formula, symmetry, system, theory, remark, result, measured
Co2Pt5Ni3, C2/m, +1.6% biaxial strain in the (001) plane, EAM (force field), -, "elastic strain energy 5.062 meV per atom; average in-plane normal stress (+ tensile, − compressive) 3.916 GPa", -
CoFeHf₂, P4/mmm, -, MACE-MPA-0 (machine-learned potential), -, ΔEf -0.4 eV/atom, -
Sn₃CuAgAu₇, Imm2, +2.4% [010] uniaxial strain, DFT-HSE06, -, DOS within ~0.4 eV of EF 0.263 states/eV per atom, -
Pd4Si, P4/nmm, +2.4% shear strain between [100] and [001], DFT-r2SCAN, -, theoretical electronic band gap 0.0 eV, -
Mg₃SrGe₈O₂₀, Pm, -, DFT-PBEsol, -, ΔEf -2.1 eV/atom, -
PdSnSe3, C2/m, -, rev-vdW-DF2, -, conduction-band effective mass 0.29 m_e, -
CrPdSe₄, P2/m, "collinear AFM, moments changing sign from one (010) plane to the next", mBEEF, doubtful: it includes the strain energy of another functional's geometry, E − E(FM start) 41.99 meV per Cr atom, -
Sc₂MgO, R3̄m, -, DFT-HSE06, -, bulk modulus 82 GPa, -
Cd₂Mg₂SSe₃, P3m1, -, DFT-PBEsol, -, reciprocal of the direction-averaged inverse hole effective mass 0.385 m_e; Voigt–Reuss–Hill shear modulus 15.27 GPa; Hill-averaged Young's modulus 41.73 GPa; C11 74.13 GPa; C12 44.88 GPa, -
ZnCd₃SeTe₃, P3m1, -, TASK, -, theoretical smallest direct gap 1.677 eV, -
NiCoFeMn, Pmm2, in the unit cell of MnFePtNi, DFT-PBEsol, -, DOS within ~0.4 eV of EF 1.454 states/eV per atom; DOS spin polarization near EF -15.32 %; maximum spin magnetic moment on a single atom 2.995 Bohr magnetons, -
Cu₃Co₂Mo₃, R32, in the unit cell of Mo₃Rh₂Cu₃, vdW-DF-cx, -, DOS within ~0.2 eV of EF 0.906 states/eV per atom; DOS spin polarization near EF -2.88 %; maximum spin magnetic moment on a single atom 0.498 Bohr magnetons, -
MgBH5, C2/c, -, DFT-r2SCAN, -, mean atomic volume 9 Å³ per atom, -
Bi₂PbO₄, C2/m, -, DFT-PBEsol, -, mean atomic volume 18 Å³ per atom, -
V₂Sr₃O₈, R3̄m, biaxially strained by +3% in the (0001) plane, WC, -, theoretical electronic band gap 3.6 eV, "unstrained V2Sr3O8 (R-3m): band gap = 3.45 eV (powder, 295 K, UV-visible diffuse reflectance)"
SnCs₂Cl₆, I4/mmm, initial structure: P4/mnc, DFT-r2SCAN, -, calculated density 3.469 g cm⁻³; nearest-neighbor distance averaged over all atoms 2.731 Å; cell parameter a 7.396 Å; unit-cell parameter c 10.45 Å; minimum Sn–neighbor distance d_min 2.454 Å, -
wurtzite GaP, -, pressure: 6 GPa, DFT (LDA), -, reciprocal of the direction-averaged inverse hole effective mass 0.279 m_e, GaP (F-43m) at ambient pressure: hole mass = 0.6 m_e (single value)
CdInLaTeSe₂, Pm, -, DD-r²SCANH, -, theoretical electronic band gap 2.1 eV, -
PbZnTa₄C₂, P6̄m2, -, DFT-PBEsol, -, ΔEf -0.3 eV/atom, -
AlMo₆Si, P4/mmm, in the unit cell of Fe₆AlSi, PET-OMat-S (machine-learned potential), -, C44 150.5 GPa; ν (Hill average) 0.449, -
BiScS₃, P1̄, "P1̄ ordering, 75% unlike pairs", SOGGA11-X, doubtful: it includes the strain energy of another functional's geometry, relative energy vs. P21/m ordering 70.65 meV per atom, -
CoAu6, R-3m, -, EAM (force field), without LO-TO splitting, highest Γ-point phonon frequency 215 1/cm, -
wurtzite CuH, -, biaxially strained by -2.4% in the (0001) plane, SevenNet-l3i5+D3(BJ) (machine-learned potential), -, mean atomic volume 8 Å³ per atom, unstrained CuH (P63mc): volume = 8.36 Å³/atom (diffraction)
CuAg₁₁Eu₂, Pmc2₁, -, PBE+U, -, ΔEf -0.1 eV/atom, -
CrCdKBr₆, P312, biaxially strained by -0.5% in the (0001) plane, DFT-PBEsol, -, mean atomic volume 32 Å³ per atom, -
Ca2PbO4, I4/mmm, -, DFT-r2SCAN, -, ΔEf -2.1 eV/atom, -
RbLiMoO4, P31c, -, PET-MAD-S 1.6 (machine-learned potential), without LO-TO splitting, highest Γ-point phonon frequency 900 1/cm, -
GaAl₃Ru₄V₄Nb₄, P4̄3m, in the unit cell of Nb₄Mn₄Ru₄Al₃Ga, DFT-r2SCAN, -, nearest-neighbor distance averaged over all atoms 2.629 Å; average nearest-neighbor distance at the 8-coordinate V site 2.634 Å, -
Ga₃Ag₂CuY₃, P6̄2m, -, DFT-r2SCAN, -, ΔEf -0.5 eV/atom, -
HgBeGe₂P₄, Ama2, -, DFT-r2SCAN, -, mean atomic volume 20 Å³ per atom, -
SnCd₂SiAs₂Sb₂, P1, -, OFR2, doubtful: it includes the strain energy of another functional's geometry, ΔEf -0.1 eV/atom, -
Pb₂NiBa, Cmcm, -, DFT-PBEsol, -, DOS within ~0.2 eV of EF 0.683 states/eV per atom; Voigt–Reuss–Hill shear modulus 23.25 GPa; Hill-averaged Young's modulus 60.79 GPa; ν (Hill average) 0.307; longitudinal sound speed in the polycrystalline material 3.004 km/s; polycrystalline shear wave velocity 1.584 km/s, -